Calculated properties

[PBEsol] ordered AlP0.5As0.25Sb0.25 (R3m, #160): elastic constant C33 = 142.5 GPa, elastic constant C44 = 33.30 GPa, Poisson's ratio (Hill average) = 0.272, Vickers hardness (empirical estimate) = 5.835 GPa, longitudinal speed of sound in a polycrystal = 6.116 km/s, transverse speed of sound in a polycrystal = 3.421 km/s
[PBEsol] SnGe2 (P3m1, #156): elastic constant C33 = 110.9 GPa, elastic constant C44 = 29.75 GPa
[PBEsol] scandium nitride (P6_3mc, #186), on the lattice of InN: elastic constant C33 = 128.5 GPa, elastic constant C44 = 58.66 GPa, Poisson's ratio (Hill average) = 0.281, longitudinal speed of sound in a polycrystal = 7.334 km/s, transverse speed of sound in a polycrystal = 4.051 km/s, elastic Debye temperature = 540.2 K [measured: unstrained ScN (Fm-3m): Debye temperature 721 K]
[PBEsol] W5Ge3 (P6_3/mcm, #193): elastic constant C33 = 419.2 GPa, elastic constant C44 = 69.32 GPa, Poisson's ratio (Hill average) = 0.347, longitudinal speed of sound in a polycrystal = 4.855 km/s, transverse speed of sound in a polycrystal = 2.350 km/s, elastic Debye temperature = 318.1 K
[revPBE+D3(BJ)] wurtzite GaP (P63mc): elastic constant C33 = 190.7 GPa, elastic constant C44 = 39.58 GPa
[PBE+D3(BJ)] In2AlAs3 (I-4m2, #119): elastic constant C33 = 84.01 GPa, elastic constant C44 = 38.95 GPa
[LDA] hexagonal diamond silicon: elastic constant C33 = 222.8 GPa, elastic constant C44 = 50.34 GPa, Poisson's ratio (Hill average) = 0.227, Vickers hardness (empirical estimate) = 9.773 GPa, longitudinal speed of sound in a polycrystal = 8.763 km/s, transverse speed of sound in a polycrystal = 5.210 km/s [measured: Si (cubic, Fd-3m): longitudinal speed of sound 9 km/s, transverse speed of sound 5.344 km/s (0 K); Si (diamond, Fd-3m): Knoop hardness 1150 kgf/mm², or 11.28 GPa (300 K); Si (phase not stated): Poisson's ratio 0.22 (single crystal, listed for {111} silicon)]
[r2SCAN] Al3As2Sb (P3m1, #156): elastic constant C33 = 138.8 GPa, elastic constant C44 = 34.85 GPa, Poisson's ratio (Hill average) = 0.254, Vickers hardness (empirical estimate) = 6.001 GPa, longitudinal speed of sound in a polycrystal = 5.554 km/s, transverse speed of sound in a polycrystal = 3.191 km/s
[PBEsol] wurtzite cadmium sulfide: elastic constant C33 = 95.61 GPa, elastic constant C44 = 15.03 GPa, Poisson's ratio (Hill average) = 0.371, longitudinal speed of sound in a polycrystal = 4.186 km/s, transverse speed of sound in a polycrystal = 1.893 km/s, elastic Debye temperature = 217.9 K [measured: C33 94.4 GPa, C44 15 GPa (hexagonal, class 6mm), Poisson's ratio 0.364 (isotropic average of measured elastic constants), longitudinal speed of sound 4.24 km/s (wurtzite), transverse speed of sound 1800 m/s, or 1.8 km/s (hexagonal, point group 6mm, single crystal, shear mode), Debye temperature 216 K (calorimetric, low-temperature limit, T = 0; Mn impurity present)]
[PBEsol] hexagonal lanthanum oxide (P-3m1, #164): elastic constant C33 = 133.2 GPa, elastic constant C44 = 64.23 GPa
[r2SCAN] ordered AlP0.8As0.2 (I-4, #82): elastic constant C33 = 133.1 GPa, elastic constant C44 = 65.06 GPa, Poisson's ratio (Hill average) = 0.259, Vickers hardness (empirical estimate) = 7.588 GPa, longitudinal speed of sound in a polycrystal = 7.650 km/s, transverse speed of sound in a polycrystal = 4.363 km/s
[LDA] alpha-magnesium chloride (R-3m, #166): elastic constant C33 = 26.37 GPa, elastic constant C44 = 5.93 GPa, Poisson's ratio (Hill average) = 0.267
[PBE] ordered GaP0.5As0.5 (P-4m2, #115), on the lattice of Al2PAs: elastic constant C33 = 112.5 GPa, elastic constant C44 = 57.31 GPa, Poisson's ratio (Hill average) = 0.230, longitudinal speed of sound in a polycrystal = 5.337 km/s, transverse speed of sound in a polycrystal = 3.159 km/s, elastic Debye temperature = 370.9 K
[AM05] Cu2ScGaO4 (P-3m1): elastic constant C33 = 432.7 GPa, elastic constant C44 = 23.49 GPa, Poisson's ratio (Hill average) = 0.349, longitudinal speed of sound in a polycrystal = 6.356 km/s, transverse speed of sound in a polycrystal = 3.061 km/s, elastic Debye temperature = 449.6 K
[PBEsol] ordered Cd0.5Zn0.5SnO3 (R3, #146), R3 order with 54% unlike pairs: elastic constant C33 = 149.5 GPa, elastic constant C44 = 37.76 GPa, highest zone-centre vibration of the computed cell = 654.6 cm⁻¹, energy relative to the R3 order with 46% unlike pairs = 39.91 meV/atom
[rVV10] TiCu (P6_3/mmc, #194): elastic constant C33 = 154.5 GPa, elastic constant C44 = 33.95 GPa, largest spin moment on one atom = 0.432 μB
[rev-vdW-DF2] WMoSe2Te2 (P-6m2): elastic constant C33 = 49.15 GPa, elastic constant C44 = 18.60 GPa, Poisson's ratio (Hill average) = 0.199
[PBEsol] TiSi5C6 (P3m1, #156): elastic constant C33 = 482.0 GPa, elastic constant C44 = 26.62 GPa, Poisson's ratio (Hill average) = 0.321
[PBEsol] SrSnP (P4/nmm, #129): elastic constant C33 = 116.1 GPa, elastic constant C44 = 18.90 GPa, Poisson's ratio (Hill average) = 0.267, longitudinal speed of sound in a polycrystal = 4.101 km/s, transverse speed of sound in a polycrystal = 2.313 km/s, elastic Debye temperature = 253.2 K [measured: Debye temperature 246 K (tetragonal CaGaN type, single crystal, calorimetric, relaxation calorimetry)]
[PBE] Ca3SSe2 (P-6m2, #187): elastic constant C33 = 109.8 GPa, elastic constant C44 = 26.51 GPa
[rev-vdW-DF2] PbSnBr4 (R-3m, #166): elastic constant C33 = 18.20 GPa, elastic constant C44 = 7.19 GPa, Poisson's ratio (Hill average) = 0.305
[r2SCAN+D3(BJ)-ATM] Ga3AsSb2 (I-4m2, #119): elastic constant C33 = 96.57 GPa, elastic constant C44 = 47.93 GPa
[r2SCAN] TlAlPAs (P3m1, #156), on the lattice of InAlPAs: elastic constant C33 = 152.7 GPa, elastic constant C44 = 26.69 GPa, Poisson's ratio (Hill average) = 0.305, longitudinal speed of sound in a polycrystal = 4.541 km/s, transverse speed of sound in a polycrystal = 2.407 km/s, elastic Debye temperature = 276.9 K
[PBEsol] CdHgS2 (P3m1): elastic constant C33 = 93.83 GPa, elastic constant C44 = 13.85 GPa, Poisson's ratio (Hill average) = 0.376, longitudinal speed of sound in a polycrystal = 3.646 km/s, transverse speed of sound in a polycrystal = 1.627 km/s, elastic Debye temperature = 186.5 K